Calculated properties

Task: estimate the PBEsol result for BaTaO3 in Pm-3m.
Answer: V/N 13.5 Å^3/atom

Task: estimate the SevenNet-0 (machine-learned potential) result for SrCaTa2O6 in Amm2.
Answer: V/N 12.6 Å^3/atom

Task: estimate the PET-OMAD-S (machine-learned potential) result for TlBiSe2 in R-3m (-1.2% biaxial strain in the (0001) plane).
Answer: V/N 28.3 Å^3/atom

Task: estimate the PBE result for Ge$_{4}$As$_{2}$BrI in Cm, no. 8.
Answer: V/N 25.8 Å^3/atom

Q: What does r2SCAN give for sphalerite (ZnS)?
A: The V/N is 19.5 Å^3/atom.
As measured, ZnS (F-43m) has a volume of 19.84 Å³/atom (diffraction).

Q: What does PBE+D3(BJ) give for SbOF in Pna2$_{1}$, no. 33 (remark: doubtful)?
A: The V/N is 16.9 Å^3/atom.
Experiment gives SbOF (Pnma) a volume of 16.62 Å³/atom (diffraction).

Q: What does PBEsol give for Ti3CrMo2N6 in P-6 (-1.5% biaxial strain in the (0001) plane)?
A: The V/N is 9.8 Å^3/atom.

Task: estimate the PBEsol result for BiTaTe$_{4}$ in R$\bar{3}$m, no. 166.
Answer: V/N 28.7 Å^3/atom

Q: What does Stillinger-Weber (force field) give for Hg$_{4}$S$_{2}$SeTe in P3m1, no. 156?
A: The V/N is 27.7 Å^3/atom.

Task: estimate the PET-OMat-S (machine-learned potential) result for RuCo2NiSi8 in C2/m.
Answer: V/N 13.6 Å^3/atom

Task: estimate the PBEsol result for In$_{3}$Al$_{3}$N$_{2}$As$_{4}$ in P3m1, no. 156.
Answer: V/N 20.8 Å^3/atom

Task: estimate the PET-MAD-S 1.6 (machine-learned potential) result for orthorhombic ZnSiN2 in Pna21.
Answer: V/N 10.3 Å^3/atom

Q: What does PBE give for Mn$_{2}$Ir$_{4}$HgGe in R$\bar{3}$m, no. 166 (under biaxial strain of +1.5% in the (0001) plane)?
A: The V/N is 15.2 Å^3/atom.

Q: What does SCAN give for ordered In$_{0.5}$Ga$_{0.5}$N in P3m1, no. 156?
A: The V/N is 13.5 Å^3/atom.

Q: What does LDA give for LaFeO$_{3}$ in P3m1, no. 156 (remark: doubtful: it relaxed to a cell whose proportions differ from the given one's by over 8%)?
A: The V/N is 12.8 Å^3/atom.
In the lab, LaFeO3 (Pnma) shows a volume of 12.11 Å³/atom (diffraction).

Q: What does r2SCAN give for SiO$_{2}$ in I4$_{1}$/amd, no. 141?
A: The V/N is 8.5 Å^3/atom.
Measurements on SiO2 (P3121) find a volume of 12.58 Å³/atom (diffraction).

Task: estimate the PBEsol result for HfZr3N4 in C2/m (+1.6% uniaxial strain along [010]).
Answer: V/N 11.8 Å^3/atom

Task: estimate the WC result for NaSbSe2 in R-3m.
Answer: V/N 25.8 Å^3/atom

Q: What does PBE give for Pt$_{2}$NCl in P$\bar{4}$m2, no. 115 (under biaxial strain of +0.8% in the (001) plane)?
A: The V/N is 15.9 Å^3/atom.

Q: What does PBE+D3(BJ) give for MgSn$_{5}$O$_{6}$ in Pm, no. 6 (pressure: 2.5 GPa)?
A: The V/N is 16.8 Å^3/atom.

Task: estimate the PBEsol result for Li$_{2}$NbBiO$_{6}$ in R$\bar{3}$, no. 148 (under biaxial strain of -3% in the (11$\bar{2}$0) plane).
Answer: V/N 10.8 Å^3/atom

Q: What does PBEsol give for InFe$_{3}$O$_{6}$ in R3, no. 146?
A: The V/N is 10.4 Å^3/atom.

Task: estimate the MACE-MPA-0 (machine-learned potential) result for SrCaHf$_{2}$O$_{6}$ in P4/mmm, no. 123 (pressure: 12 GPa).
Answer: V/N 13.2 Å^3/atom

Q: What does r2SCAN give for LaScPb in I4/mmm, no. 139?
A: The V/N is 30.4 Å^3/atom.